1. MoSSe [P$\bar{6}$m2], (0001) plane strained biaxially by +3%, remaining dimensions unchanged: GLLB-SC hole effective mass (harmonic mean over directions) 0.718 m₀
2. Hf4ZrSe10 [P-3m1]: DFT-LDA (remark: doubtful: it includes the strain energy of another functional's geometry) ΔE$_{f}$ -1.33 eV per atom
3. YSc$_{3}$Sb$_{4}$ [R$\bar{3}$m]: optB88-vdW theoretical bandgap 0.00 eV
4. GaAlN$_{2}$ [P3m1], P3m1 configuration, 33% heteroatomic pairs: DFT (PBE) theoretical bandgap 2.56 eV
5. HgCr$_{4}$O$_{7}$ [C2/c]: PBE+U average volume per atom 14.5 Å3/atom
6. InS, sheet, +0.8% uniaxial strain in its plane, at right angles to a shortest lattice vector: DFT-LDA ionization energy 6.56 eV
7. hafnium silicate [I$\bar{4}$m2], +1.5% (001) biaxial strain: RPBE theoretical minimum direct band gap 4.101 eV
8. zinc germanium nitride [P3m1], +1.5% (0001) biaxial strain: LAK average volume per atom 12.4 Å3/atom; vs observed: unstrained ZnGeN2 (Pna21): volume = 11.40 Å³/atom (diffraction)
9. HgMg$_{3}$S$_{3}$Se [P3m1]: PET-OMat-S (machine-learned potential) (remark: without LO-TO splitting) top zone-centre optical mode 357 cm-1
10. YReOs$_{2}$Si$_{2}$ [Cmmm]: optB88-vdW (remark: doubtful) near-Fermi-level density of states (DOS, window half-width ≈ 0.2 eV) 0.728 states/eV per atom
11. Co5Pd [R32], -1% uniaxial strain along [1-100]: SevenNet-0 (machine-learned potential) average volume per atom 11.8 Å3/atom
12. Rh$_{3}$Co$_{3}$Al$_{2}$ [P$\bar{6}$m2]: DFT (PBEsol) spin polarization around the Fermi energy -41.57 %, maximum local spin moment 1.486 Bohr magnetons
13. PdNi3GeSi [P3m1]: PET-OMat-S (machine-learned potential) (remark: without LO-TO splitting) top zone-centre optical mode 351 cm-1
14. Ta3Mo3Co7 [R3m]: DFT-LDA average volume per atom 12.4 Å3/atom
15. Zr$_{2}$CrB$_{2}$ [P4/mbm], ferromagnetic order: DFT (PBE) average volume per atom 13.1 Å3/atom
16. HfZrO4 [Cmmm]: DFT (PBE) (remark: doubtful: it includes the strain energy of another functional's geometry) ΔE$_{f}$ -3.47 eV per atom
17. TiFe2Co2Ni7 [P-4m2]: MS2 near-Fermi-level density of states (DOS, window half-width ≈ 0.4 eV) 0.437 states/eV per atom, spin polarization around the Fermi energy -30.96 %, maximum local spin moment 3.054 Bohr magnetons
18. GeSi$_{3}$O$_{8}$ [Cmmm], -1.6% (001) biaxial strain: DFT (PBEsol) a-axis length 5.890 Å, b-axis length 5.937 Å, c lattice constant 5.525 Å, density 4.897 g/cm3, mean NN distance 1.782 Å, shortest bond length from Si to its first coordination sphere 1.766 Å
19. SrNaInHg [P4/nmm]: r2SCAN meta-GGA ΔE$_{f}$ -0.36 eV per atom
20. NbSnTe$_{4}$ [P2/m]: PBE+D3(BJ) near-Fermi-level density of states (DOS, window half-width ≈ 0.2 eV) 0.467 states/eV per atom
21. TaAsCl [R3m], [1$\bar{1}$00], [0001] shear strain component = +2.4%: PBE+D3(BJ) mean NN distance 2.578 Å, shortest bond length from Cl to its first coordination sphere 2.509 Å, longest Cl–neighbour distance in the first coordination sphere 2.512 Å
22. Zn$_{2}$STe [P3m1], [1$\bar{1}$00], [11$\bar{2}$0] shear strain component = +3.38%: DFT (PBE) (remark: doubtful: the gap is so narrow that the bands may be inverted) CBM effective mass 0.10 m₀
23. ZrTi3Si3Ge [Pm], -1.5% biaxial strain in the (001) plane: DFT (PBE) longest Ge–neighbour distance in the first coordination sphere 2.824 Å, relative change in the (001) interplanar spacing 1.380 %
24. HfW2VSi4 [Pm]: r2SCAN meta-GGA near-Fermi-level density of states (DOS, window half-width ≈ 0.4 eV) 0.500 states/eV per atom, spin polarization around the Fermi energy 5.36 %, maximum local spin moment 1.203 Bohr magnetons